First-principles data

With DFT (PBE), we obtain for AgCuSnBi in Pmm2 (remark: without LO-TO splitting) a highest optical phonon frequency at Γ of 211 1/cm. Calculations on Sr2TiNbO6 in P4/mmm (-0.8% equibiaxial strain in (100)) with DFT (PBE) yield a V/N of 12.7 Å³ per atom. With DFT (PBEsol), we obtain for NaScPd6O8 in Pm-3 a V/N of 11.5 Å³ per atom. Calculations on InAlSb2 in P3m1 (on the lattice of GaAlSb2) with DFT (PBEsol) yield a hole effective mass mh* harmonically averaged over directions of 0.147 m_e. Calculations on SnCd4S4Se in I-4m2 with DFT-LDA yield a mass per unit volume of 4.975 g/cm3, a nearest-neighbor distance averaged over all atoms of 2.533 angstrom, a lattice parameter a of 4.147 angstrom, a cell length c of 30.11 angstrom and a Sn-site bond length averaged over the 4 nearest neighbours of 2.738 angstrom. With DFT-LDA, we obtain for TiVSiGe in Pmm2 (+3.6% equibiaxial strain in (001)) an electronic density of states near the Fermi level (within about 0.2 eV) of 0.697 states/eV per atom. With DFT-LDA, we obtain for Sr2MnRePb4 in I-4m2 a V/N of 26.8 Å³ per atom. With DFT-LDA, we obtain for Ru3Ir in Imm2 (+1.6% biaxial strain in (100), no Poisson relaxation) an electronic density of states near the Fermi level (within about 0.2 eV) of 0.833 states/eV per atom and an average Fermi velocity of 5.809 10⁵ m/s. With r2SCAN+rVV10, we obtain for V2WHf2C5 in R-3m (remark: doubtful: it includes the strain energy of another functional's geometry) a formation energy per atom of -0.65 eV atom⁻¹. Calculations on HfWN2 in P-6 (+0.75% equibiaxial strain in (0001)) with PET-MAD-S 1.6 (machine-learned potential) yield a strain energy of 2.179 meV/atom and an average in-plane stress (tensile positive) of 4.123 GPa. Calculations on rutile-type ZrO2 in P4_2/mnm with DFT (PBEsol) yield a V/N of 12.9 Å³ per atom. In the lab, ZrO2 (P21/c) shows a volume of 11.70 Å³/atom (diffraction). With DFT (PBE), we obtain for ordered Hg0.5Zn0.5S in P3m1 ([0001] axis strained uniaxially by -1.6%) a lattice parameter a of 4.043 angstrom, a cell length c of 6.579 angstrom, a mass per unit volume of 5.886 g/cm3, a nearest-neighbor distance averaged over all atoms of 2.412 angstrom, a minimum first-shell coordination distance d_min of Zn of 2.337 angstrom and a longest Zn bond length in the first coordination shell of 2.428 angstrom. Calculations on Ga5AlP3As3 in Pmm2 with GFN1-xTB (tight binding) yield a lowest zone-center optical phonon frequency (negative if imaginary) of 48.74 1/cm. Calculations on β1-NiZn with DFT (PBEsol) (remark: doubtful: it includes the strain energy of another functional's geometry) yield a formation energy per atom of -0.26 eV atom⁻¹. With PET-OMat-S (machine-learned potential), we obtain for MnFeCo2Ni4 in C2/m (-2.4% uniaxial strain along [001]) a strain energy of 5.149 meV/atom and a σ (uniaxial, tension positive) of -6.504 GPa. Calculations on ordered Si0.5Ge0.25Sn0.25 in R3m (+3% equibiaxial strain in (10-10)) with DFT (PBE) yield a calculated E_gap of 0.00 eV.